Calculated properties

Calculations on CoFe (Cmmm) with r²SCAN (remark: doubtful: it includes the strain energy of another functional's geometry) yield a formation energy of -0.12 eV per atom.
Calculations on a sheet of GaS with GGA-PBEsol yield a calculated smallest direct gap of 2.662 eV.
Calculations on ZrScInC (P-6m2) (-2% biaxial strain in the (10-10) plane) with GGA-PBE yield a density of states within about 0.2 eV of the Fermi level of 0.596 states/eV per atom.
With GGA-PBE, we obtain for MoZr₂N₃ (P3̄m1) a density of 7.769 g/cm³, a mean distance to the nearest neighbour of 2.239 Å, a lattice constant a of 3.218 Å, a lattice constant c of 7.639 Å and a mean distance from the Mo site to its 6 nearest neighbours of 2.214 Å.
With SevenNet-0+D3(BJ) (machine-learned potential), we obtain for GaAlO₃ (R3) a formation energy of -2.53 eV per atom.
Calculations on ZrTiSi4 (Amm2) (+2% biaxial strain in the (001) plane) with GGA-PBE yield a calculated band gap of 0.00 eV.
Calculations on R-phase bismuth ferrite (under biaxial strain of -0.5% in the (0001) plane) with SevenNet-l3i5 (machine-learned potential) yield an energy relative to the unstrained cell of 0.542 meV/atom and a mean in-plane stress, positive in tension of -1.318 GPa.
Calculations on strontium copper tellurate (Fm3̄m) with GGA-PBE yield a lowest optical phonon at the zone centre (negative if imaginary) of -139.6 cm⁻¹.
Calculations on NbTiSe₂Te₂ (P3m1) with PET-OMat-S (machine-learned potential) (remark: doubtful: it includes the strain energy of another functional's geometry) yield a formation energy of -0.72 eV per atom.
Measurements on unstrained CrSb2 (orthorhombic marcasite, Pnnm) find an ordered moment of 1.9 μB (for Cr, neutron diffraction). Calculations on chromium diantimonide (Pnn2) ([010] axis strained uniaxially by -2.4%) with GGA-PBEsol yield a density of states within about 0.4 eV of the Fermi level of 0.374 states/eV per atom, a largest spin moment on one atom of 2.434 μB, an energy relative to the unstrained cell of 5.820 meV/atom and a uniaxial stress, positive in tension of -3.521 GPa.
Calculations on HfRhGe (P-62m) (+2% biaxial strain in the (0001) plane, other dimensions held) with GGA-PBEsol (remark: doubtful) yield an energy relative to the unstrained cell of 15.33 meV/atom.
With GGA-PBEsol, we obtain for TiMn2 (P63/mmc) (-3% uniaxial strain along [1-100]) a mean transverse strain of 1.194 %.
With GLLB-SC, we obtain for MgZnSe₂ (Fd3̄m) a hole mass (harmonic mean over directions) of 0.578 m_e.
Calculations on CdMnTe₂ (P3m1) with PBE+U (remark: not the ground state) yield a net magnetic moment of 1.25 μB per atom.
With HSE06@PBE, we obtain for a sheet of Ge2NCl (+1% biaxial strain in its plane) a calculated band gap of 1.21 eV.
With rSCAN, we obtain for WMoN₂ (P6̄m2) (under biaxial strain of +1% in the (0001) plane) a density of states within about 0.2 eV of the Fermi level of 0.546 states/eV per atom and a mean Fermi velocity of 6.148 10⁵ m/s.
Calculations on TiFe (Pm3̄m) ((001) biaxial strain, ε_∥ = +3.6%, ε_⊥ = 0) with GGA-PBEsol (remark: doubtful) yield a density of states within about 0.2 eV of the Fermi level of 0.332 states/eV per atom.
Calculations on MgCd₂CoO₄ (P3m1) with GGA-PBE (remark: not the ground state) yield a largest spin moment on one atom of 2.365 μB.
With GGA-PBEsol, we obtain for TiGe2O6 (C2) (remark: doubtful) a mean electron effective mass of 1.34 electron masses.
Calculations on MgCoO₂ (Pmmm) (under biaxial strain of +1% in the (100) plane) with LDA yield a net magnetic moment of 0.00 μB per atom.
Calculations on ZrNbCN (P4mm) ([001] axis strained uniaxially by +3%) with MACE-MPA-0 (machine-learned potential) yield a volume of 12.1 Å³ per atom.
With GGA-PBE, we obtain for FeCoPtNi (Pmmm) ((001) biaxial strain, ε_∥ = +1.6%, ε_⊥ = 0) a mean distance to the nearest neighbour of 2.621 Å, a shortest distance from Pt to its first shell of neighbours of 2.621 Å and a longest distance from Pt to its first shell of neighbours of 2.636 Å.
With GGA-PBEsol, we obtain for Hf2TiCrN4 (P2/m) a net magnetic moment of 0.00 μB per atom.
Calculations on Zr2IrAuSn2 (R3m) with r²SCAN (remark: doubtful: it includes the strain energy of another functional's geometry) yield a formation energy of -0.85 eV per atom.
With optB88-vdW, we obtain for Ge₃Br₂I₄ (P3̄m1) an elastic constant C13 of 10.06 GPa, an elastic constant C33 of 24.64 GPa, an elastic constant C44 of 6.09 GPa and a Poisson's ratio (Hill average) of 0.287.
With SevenNet-l3i5 (machine-learned potential), we obtain for zinc silicon nitride (P2₁/c) ((001) biaxial strain, ε_∥ = -1.5%, ε_⊥ = 0) an energy relative to the unstrained cell of 6.167 meV/atom and a mean in-plane stress, positive in tension of -6.090 GPa.
With GGA-PBEsol, we obtain for CaPbHfTiO6 (Pm) (at 12 GPa) (remark: doubtful: the cells may differ in a second way, such as a distortion that only some of them made, so their differences needn't come from the stated change) a mean electron effective mass of 0.69 electron masses.
With GGA-PBEsol, we obtain for Ta₂TiVC₄ (C2/m) ([010] axis strained uniaxially by -2.4%) a volume of 10.1 Å³ per atom.
Calculations on Mg₃ZnO₄ (P4/mmm) (uniaxial [001] strain of -4.5%, laterally clamped) with GGA-PBEsol yield an energy relative to the unstrained cell of 21.25 meV/atom and a uniaxial stress, positive in tension of -17.19 GPa.
With PBE+D3(BJ), we obtain for W₂Mo₂Se₇Te (P3m1) (under biaxial strain of +2% in the (0001) plane) a calculated band gap of 0.57 eV.
With MEAM (force field), we obtain for NiCu2 (I4/mmm) (-0.8% biaxial strain in the (001) plane) a volume of 11.4 Å³ per atom.
With GW (G0W0 from PBE), we obtain for KLaTi2O6 (P4/mmm) a calculated smallest direct gap of 3.613 eV.